DFT results

GGA-PBEsol gives ScNbO$_4$ in I$\bar{4}$m2, No. 119 a mean clamped-ion dielectric constant of 5.294, a static refractive index n(0) averaged over directions of 2.301 and a birefringence Δn (n$_e$ − n$_o$) of -0.136. GGA-PBEsol gives ilmenite CdTiO$_3$ in R$\bar{3}$, No. 148 a mean clamped-ion dielectric constant of 5.767, a static refractive index n(0) averaged over directions of 2.401 and a birefringence Δn (n$_e$ − n$_o$) of -0.160. GGA-PBEsol predicts that Mg$_3$ZnGe$_2$O$_8$ in P$\bar{3}$m1, No. 164 has a mean clamped-ion dielectric constant of 3.443, a static refractive index n(0) averaged over directions of 1.855 and a birefringence Δn (n$_e$ − n$_o$) of 0.008. GGA-PBEsol predicts that BaSrZrSnO$_6$ in Pmmm, No. 47 has a mean clamped-ion dielectric constant of 4.531 and a static refractive index n(0) averaged over directions of 2.129. GGA-PBEsol predicts that CsKAgInCl$_6$ in F$\bar{4}$3m, No. 216 (remark: doubtful) has a mean clamped-ion dielectric constant of 3.890 and a static refractive index n(0) averaged over directions of 1.972. GGA-PBEsol predicts that Li2BrCl in P4/mmm has a mean clamped-ion dielectric constant of 3.316, a static refractive index n(0) averaged over directions of 1.821 and a birefringence Δn (n$_e$ − n$_o$) of -0.008. GGA-PBE gives ordered Sn$_{0.25}$Si$_{0.75}$C in P$\bar{4}$3m, No. 215 a mean clamped-ion dielectric constant of 7.941, a static refractive index n(0) averaged over directions of 2.818 and a birefringence Δn (n$_e$ − n$_o$) of 0.000. GGA-PBEsol gives ScInO3 in R32 a mean clamped-ion dielectric constant of 4.768, a static refractive index n(0) averaged over directions of 2.184 and a birefringence Δn (n$_e$ − n$_o$) of -0.083. GGA-PBE gives CaF$_2$ in Fm$\bar{3}$m, No. 225 a mean clamped-ion dielectric constant of 2.264, a static refractive index n(0) averaged over directions of 1.505 and a birefringence Δn (n$_e$ − n$_o$) of 0.000. Experiment gives it an electronic permittivity of 2.047 (fluorite, 80 K) and a refractive index of 1.434 (fluorspar, at 589 nm). Experiment gives CaF2 (Fm-3m) a size of the birefringence of 0.0025 (evaporated film, from columnar microstructure, optic axis normal to film). GGA-PBE gives Y$_2$AlGaO$_6$ in R$\bar{3}$, No. 148 a mean clamped-ion dielectric constant of 4.394, a static refractive index n(0) averaged over directions of 2.096 and a birefringence Δn (n$_e$ − n$_o$) of -0.072. GGA-PBE predicts that ordered CsI$_{0.75}$Br$_{0.25}$ in Im$\bar{3}$m, No. 229 has a mean clamped-ion dielectric constant of 3.123, a static refractive index n(0) averaged over directions of 1.767 and a birefringence Δn (n$_e$ − n$_o$) of 0.000. GGA-PBE gives ordered Cd$_{0.5}$Zn$_{0.5}$Cl$_2$ in P2/m, No. 10 a mean clamped-ion dielectric constant of 3.502. GGA-PBE predicts that YSc2In2N5 in I4mm (remark: doubtful) has a mean clamped-ion dielectric constant of 11.12 and a static refractive index n(0) averaged over directions of 3.335. r²SCAN+D3(BJ)-ATM predicts that Mg$_2$Zn$_2$SnSiO$_8$ in Imm2, No. 44 has a mean clamped-ion dielectric constant of 3.621 and a static refractive index n(0) averaged over directions of 1.903. r²SCAN predicts that In$_2$Al$_2$P$_3$As in Pmm2, No. 25 has a mean clamped-ion dielectric constant of 8.691 and a static refractive index n(0) averaged over directions of 2.948. GGA-PBEsol gives SnGeSi$_2$O$_8$ in Immm, No. 71 a mean clamped-ion dielectric constant of 3.995. r²SCAN predicts that MgGeNP in P3m1, No. 156 has a mean clamped-ion dielectric constant of 7.121 and a static refractive index n(0) averaged over directions of 2.668. r²SCAN gives rocksalt LiCl in Fm$\bar{3}$m, No. 225 a mean clamped-ion dielectric constant of 2.830, a static refractive index n(0) averaged over directions of 1.682 and a birefringence Δn (n$_e$ − n$_o$) of 0.000. Measurements on it find an electronic permittivity of 2.7 (rocksalt, long-wavelength electronic) and a refractive index of 1.662 (at 589.3 nm, immersion method). GGA-PBEsol predicts that Cs$_2$PdCl$_6$ in Fm$\bar{3}$m, No. 225 has a mean clamped-ion dielectric constant of 3.509, a static refractive index n(0) averaged over directions of 1.873 and a birefringence Δn (n$_e$ − n$_o$) of 0.000. GGA-PBEsol predicts that Sn$_2$GeSiO$_8$ in C2, No. 5 has a mean clamped-ion dielectric constant of 3.092 and a static refractive index n(0) averaged over directions of 1.758. r²SCAN gives KSbS$_2$ in C2/c, No. 15 a mean clamped-ion dielectric constant of 5.065 and a static refractive index n(0) averaged over directions of 2.251. GGA-PBEsol predicts that Sc$_3$InAlGaN$_6$ in Cm, No. 8 (remark: doubtful) has a mean clamped-ion dielectric constant of 9.123 and a static refractive index n(0) averaged over directions of 3.021. GGA-PBEsol gives CsTlTiF$_6$ in P3m1, No. 156 a mean clamped-ion dielectric constant of 2.733. GGA-PBE predicts that cubic CaRbF$_3$ has a mean clamped-ion dielectric constant of 2.119, a static refractive index n(0) averaged over directions of 1.456 and a birefringence Δn (n$_e$ − n$_o$) of 0.000. GGA-PBE gives La3YAl4O12 in Im-3m a mean clamped-ion dielectric constant of 4.757. GGA-PBEsol gives Ca$_3$P$_2$O$_8$ in R$\bar{3}$m, No. 166 a mean clamped-ion dielectric constant of 3.277, a static refractive index n(0) averaged over directions of 1.810 and a birefringence Δn (n$_e$ − n$_o$) of 0.023. As measured, it has a refractive index of 1.701 (at 589 nm, in the basal plane, immersion method). As measured, Ca3P2O8 (α, P21/c) has a size of the birefringence of 0.003. GGA-PBE predicts that CsRbLi4I6 in C2/m has a mean clamped-ion dielectric constant of 3.315 and a static refractive index n(0) averaged over directions of 1.821. GGA-PBEsol predicts that Na$_2$Li$_2$AgCl$_3$Br$_2$ in Imm2, No. 44 has a mean clamped-ion dielectric constant of 3.378 and a static refractive index n(0) averaged over directions of 1.838. GGA-PBEsol gives LuTaO4 in Cmmm a mean clamped-ion dielectric constant of 5.072 and a static refractive index n(0) averaged over directions of 2.252. Measurements on LuTaO4 (M'-type fergusonite, P2/a, P2/c) find an electronic permittivity of 4.18 (ceramic, 300 K, infrared reflectivity fit). GGA-PBEsol predicts that NaAlO$_2$ in P4$_1$2$_1$2, No. 92 has a mean clamped-ion dielectric constant of 2.630, a static refractive index n(0) averaged over directions of 1.622 and a birefringence Δn (n$_e$ − n$_o$) of -0.016. In the lab, NaAlO2 (Pna21) shows a refractive index of 1.566 (at 589 nm). r²SCAN predicts that defect chalcopyrite CdGa2Se4 in I-4 has a mean clamped-ion dielectric constant of 6.545 and a static refractive index n(0) averaged over directions of 2.558. In experiments on it, the electronic permittivity is 6.2 (along c). GGA-PBEsol gives ZnTe (remark: doubtful) a mean clamped-ion dielectric constant of 9.136 and a static refractive index n(0) averaged over directions of 3.023. In experiments on it, the electronic permittivity is 7.3 (zincblende) and the refractive index is 2.719 (at 2000 nm, 293 K, recommended fit to published measurements).